Calculations on trigonal AgC2N3 with r2SCAN (remark: doubtful: two programs disagree under PBEsol) yield a lattice parameter along the a axis of 3.530 Å. Measurements on AgC2N3 (P3121) find a = 3.599, c = 22.859 Å (single crystal, 293 K, single-crystal X-ray diffraction).
Calculations on Cs6H4IBr [#12] with r2SCAN yield a lattice parameter along the a axis of 25.04 Å, a lattice constant b of 4.803 Å, a c lattice constant of 8.316 Å, a crystal density of 3.548 g/cm^3, a mean nearest-neighbour distance of 3.312 Å and a β (conventional cell) of 109.3 degrees.
With PBEsol, we obtain for ErFe2Si2 [I4/mmm] (-2% biaxial strain in the (001) plane) a lattice parameter along the a axis of 3.810 Å, a c lattice constant of 9.722 Å, a crystal density of 7.885 g/cm^3, a mean nearest-neighbour distance of 2.390 Å, a distance from iron to the closest atom in its first coordination shell of 2.245 Å and a distance from Fe to its farthest first-shell neighbor of 2.245 Å. In experiments on unstrained ErFe2Si2 (ThCr2Si2 type, I4/mmm), a = 3.889, c = 9.899 Å.
With r2SCAN, we obtain for Ruddlesden–Popper Sr3Ti2O7 [I4/mmm] (-0.8% biaxial strain in the (001) plane) a lattice parameter along the a axis of 3.871 Å, a c lattice constant of 20.45 Å, a crystal density of 5.099 g/cm^3, a mean nearest-neighbour distance of 2.105 Å, a distance from titanium to the closest atom in its first coordination shell of 1.936 Å and a distance from Ti to its farthest first-shell neighbor of 1.994 Å. In the lab, unstrained Sr3Ti2O7 (Sr3Ti2O7 type, I4/mmm) shows a = 3.9, c = 20.38 Å.
With r2SCAN, we obtain for Li2Ba2ZrS5 [C2/m] (+1% biaxial strain in the (001) plane) a lattice parameter along the a axis of 13.79 Å, a lattice constant b of 4.068 Å, a c lattice constant of 9.646 Å, a crystal density of 3.778 g/cm^3, a mean nearest-neighbour distance of 2.554 Å and a distance from zirconium to the closest atom in its first coordination shell of 2.534 Å.
Calculations on Sr3Al2As4 [#15] ((100) biaxial strain, ε = +0.75%) with r2SCAN yield a lattice parameter along the a axis of 13.48 Å, a lattice constant b of 10.55 Å, a c lattice constant of 6.903 Å, a crystal density of 4.170 g/cm^3, a mean nearest-neighbour distance of 2.688 Å and a distance from arsenic to the closest atom in its first coordination shell of 2.473 Å. Experiment gives unstrained Sr3Al2As4 (monoclinic, C2/c) a density of 4.259 g/cm³ (200 K, from X-ray cell).
Calculations on ZnCrF6 [R-3] with HSE06 yield a lattice parameter along the a axis of 5.174 Å, a c lattice constant of 13.32 Å, a crystal density of 3.733 g/cm^3, a mean nearest-neighbour distance of 1.844 Å, a distance from fluorine to the closest atom in its first coordination shell of 1.817 Å and a distance from F to its farthest first-shell neighbor of 2.032 Å.
With r2SCAN, we obtain for V2MoSi [#131] a lattice parameter along the a axis of 4.709 Å, a c lattice constant of 4.840 Å, a crystal density of 6.990 g/cm^3 and a mean nearest-neighbour distance of 2.434 Å.